DFT results

Crystal  Space group  Functional  Theoretical band gap [eV]  measured
Co₂Sn₃Te₃  P2₁/c  HSE06 hybrid DFT  1.02  -
half-Heusler ZrNiSn  F4̄3m  HSE06 hybrid DFT  0.58  band gap 0.45 eV (half-Heusler, single crystal, optical reflectivity with Kramers-Kronig analysis)
H₂SiCO  I2₁2₁2₁  HSE06 hybrid DFT  6.88  -
CsBaCaH₃S  P4/nmm  r2SCAN meta-GGA  3.21  -